Calculated properties

Compound, Symmetry, System, Theory, Result, measured
Al2Ti2W, C2/m, -, r2SCAN meta-GGA, a-axis lattice constant 12.90 Å; length of lattice vector b 4.474 Å; lattice constant c 2.815 Å; density 6.953 g/cm³; mean nearest-neighbour distance 2.643 Å; conventional unit-cell parameter β 101.4 deg, -
Magnéli phase O17Ti9, -, -, r2SCAN meta-GGA, a-axis lattice constant 5.515 Å; length of lattice vector b 7.127 Å; lattice constant c 14.74 Å; density 4.282 g/cm³; mean nearest-neighbour distance 1.905 Å; smallest first-neighbour distance of oxygen 1.828 Å, "a = 5.524 Å (X-ray diffraction, on the paper's own axes)"
VBAsO, P4/nmm, -, r2SCAN meta-GGA, a-axis lattice constant 3.566 Å; lattice constant c 8.706 Å; density 4.581 g/cm³; mean nearest-neighbour distance 2.088 Å, -
hcp copper, -, -, r2SCAN meta-GGA, a-axis lattice constant 2.534 Å; lattice constant c 4.135 Å; density 9.182 g/cm³; mean nearest-neighbour distance 2.532 Å; smallest first-neighbour distance of copper 2.532 Å; distance from Cu to its farthest first-shell neighbor 2.534 Å, "Cu (fc cubic, Fm-3m): density 8.96 g/cm³ (293 K)"
HfN2SiZr4, P-6m2, -, r2SCAN meta-GGA, a-axis lattice constant 3.250 Å; lattice constant c 14.57 Å; density 7.467 g/cm³; mean nearest-neighbour distance 2.462 Å; smallest first-neighbour distance of nitrogen 2.278 Å; distance from N to its farthest first-shell neighbor 2.281 Å, -
bismuth orthogermanate (Bi4Ge3O12), I4/mmm, uniaxially strained by +3% along [110], r²SCAN+D3(BJ), a-axis lattice constant 3.761 Å; lattice constant c 32.10 Å; density 9.115 g/cm³; mean nearest-neighbour distance 2.003 Å; smallest first-neighbour distance of oxygen 1.743 Å; distance from O to its farthest first-shell neighbor 2.280 Å, Bi4Ge3O12 (I-43d): density 7.13 g/cm³ (undoped)
H4SrTi, R-3m, -, r2SCAN meta-GGA, a-axis lattice constant 3.517 Å; lattice constant c 17.97 Å; density 3.611 g/cm³; mean nearest-neighbour distance 2.012 Å; smallest first-neighbour distance of hydrogen 1.866 Å; distance from H to its farthest first-shell neighbor 2.562 Å, -
LaAlO, P4/nmm, -1% biaxial strain in the (001) plane, r2SCAN meta-GGA, a-axis lattice constant 3.954 Å; lattice constant c 8.535 Å; density 4.528 g/cm³; mean nearest-neighbour distance 2.541 Å; smallest first-neighbour distance of aluminum 2.935 Å; distance from Al to its farthest first-shell neighbor 2.935 Å, -